First-principles data

rev-vdW-DF2 run on As₂Te₂Se [R3̄m] finished: net spin moment = 0.0 μB per atom
r²SCAN+D4 with the gap of HSE06, with independent particles run on La₂HAsO₂ [Cmcm] finished: k_film(193 nm) = 1.29, real part of the film's complex refractive index at 193 nm = 2.54
Meep, on r²SCAN run on ordered Ta₁.₅Nb₀.₅MoCN₂ [Amm2] finished: polarization extinction ratio (PER) of the wire grid at 365 nm = 49.8 dB, wire-grid polarizer transmittance at 365 nm = 58 %
HSE06 hybrid DFT run on LuWB₄ (lutetium tungsten boride) [Pbam] finished: calculated band gap = 0.4 eV
r²SCAN+rVV10 run on MoTeSe [R3m] finished: bulk modulus K = 45 GPa
a calculation of the electrons' pair interaction (RPA screening on LDA's bands, with Morel-Anderson retardation) run on Sc₃O₂S₂ [R3̄m] finished: Morel–Anderson pseudopotential for 25 meV phonons = 0.16
r2SCAN meta-GGA run on CaNi3B [Pm-3m], (111) surface finished: E_surf = 1.3 J m-2
r2SCAN meta-GGA run on ZnSc₁₂N₁₃ (zinc scandium nitride) [I4/m], (3 1 0)-oriented surface finished: WF = 4.1 eV
r²SCAN, for the best-conducting or the mean polarisation run on Li-Pt-Al compound LiPt₂Al₄ [R3̄m] finished: lowest plasmon resonance energy (max-conductivity or avg. polarization) = 2.69 eV
r2SCAN meta-GGA run on CrSb₂ (chromium diantimonide) [C2/c] finished: highest magnetic moment on any atom = 3.40 Bohr magnetons, μ0M = 0.50 T, unsigned degree of spin polarisation at EF = 4 %; vs measured: CrSb2 (I4/mcm): saturation moment per atom 0.4 μB (saturation moment); CrSb2 (marcasite/loellingite type, Pnnm): ordered moment 1.94 μB (for Cr, 4 K, neutron diffraction)
r²SCAN+rVV10, harmonic run on CoSn₃F₃ (cobalt tin fluoride) [Pm3̄m], element: Sn finished: frequency of the lowest-lying optic mode at the Brillouin-zone centre (r²SCAN, imaginary taken as negative) = -102 1/cm, maximum Γ-point phonon frequency ω_max (r²SCAN, no non-analytic term correction) = 333 1/cm, lowest wavenumber of the cell-doubling phonons calculated with r2SCAN (negative if imaginary) = -70 1/cm, largest imaginary phonon frequency (r2SCAN, given as negative, 0 if none) = -102 1/cm, phonon cutoff frequency from r2SCAN = 347 1/cm
r2SCAN meta-GGA run on Li-Mg-Ga compound Li₂MgGa₄ [P6₃/mmc], (101̄0)-oriented surface finished: E_surf = 0.8 J m-2
HSEsol run on MgTe₂ (magnesium ditelluride) [Pnnm] finished: net spin moment = 0.0 μB per atom
r2SCAN meta-GGA run on Sc₃BeB₅ (scandium beryllium boride) [P6̄2m], spin-orbit: if heavy finished: line resistivity at 8 nm linewidth and 300 K (square cross-section, r2SCAN with any spin-orbit coupling correction) = 26.6 uOhm cm
r2SCAN meta-GGA run on LaAl₄Sb₅ (lanthanum aluminum antimonide) [P3m1] finished: E_form = -0.4 eV/atom
r2SCAN meta-GGA run on CoMoTe₄ (cobalt molybdenum telluride) [P6₃/mmc] finished: r2SCAN resistivity of a square wire of width 8 nm at room temperature = 165.4 uOhm cm
r2SCAN meta-GGA run on Hf₈C₅ (hafnium carbide) [R3̄m] finished: V/N = 15 Å3/atom
r2SCAN meta-GGA run on CaMg4O5 [R-3m] finished: E_form = -3.0 eV/atom
Boltzmann equation in PET-OMat, on a structure that the potential relaxed and DFT didn't run on NiPd₄O₅ (nickel palladium oxide) [Ama2], temperature: 300 finished: mean lattice thermal conductivity κL at room temperature (BTE, machine learning potential) = 40.11 W/(m·K), largest eigenvalue of the κl tensor at room temperature (MLIP + BTE) = 45.81 W/(m·K), lattice contribution to the thermal conductivity at room temperature, minimized over direction (Boltzmann equation, ML interatomic potential) = 33.59 W/(m·K), ratio of maximum to minimum directional lattice thermal conductivity at room temperature from the Boltzmann transport equation with a machine learning interatomic potential = 1.36, isotropic average of κl at room temperature in the absence of isotopic disorder (MLFF-based Boltzmann transport calculation) = 44.10 W/(m·K), mean relative phonon linewidth at room temperature (BTE, machine-learning potential) = 0.51 %
r²SCAN with independent particles and HSE06's gap, where absorption reaches 1 per μm run on MgNaGeTe₃ [P3̄1m], gap: HSE06, wavelength: 248, thickness: 500 (remark: by direct transitions alone, 0.31 eV above the indirect gap) finished: E(α = 1 μm⁻¹) = 2.31 eV
r2SCAN meta-GGA run on gamma-molybdenum monocarbide (112̄0) [P6̄m2] finished: E_surf = 3.6 J m-2
r2SCAN meta-GGA run on RbB2AsO6 [R-3], (0001) surface finished: E_surf = 0.5 J m-2
r2SCAN meta-GGA run on IrSiS (1 0 0) [P2₁/c] finished: E_surf = 1.2 J m-2
Boltzmann equation in r²SCAN run on SnTi₂Al₂GeSiO₁₃ [P3], temperature: 300 finished: directionally averaged lattice contribution to the thermal conductivity at room temperature (DFT, r2SCAN) = 11.7 W/(m·K), smallest eigenvalue of the κL tensor at room temperature (r2SCAN-BTE) = 7.71 W/(m·K), ratio of maximum to minimum directional lattice thermal conductivity at room temperature from the Boltzmann transport equation with the r2SCAN functional = 1.77, mean relative phonon linewidth at room temperature (BTE, r2SCAN) = 1.20 %, wave-like tunneling fraction of the lattice thermal conductivity at room temperature from the Boltzmann transport equation with r2SCAN = 3.00 %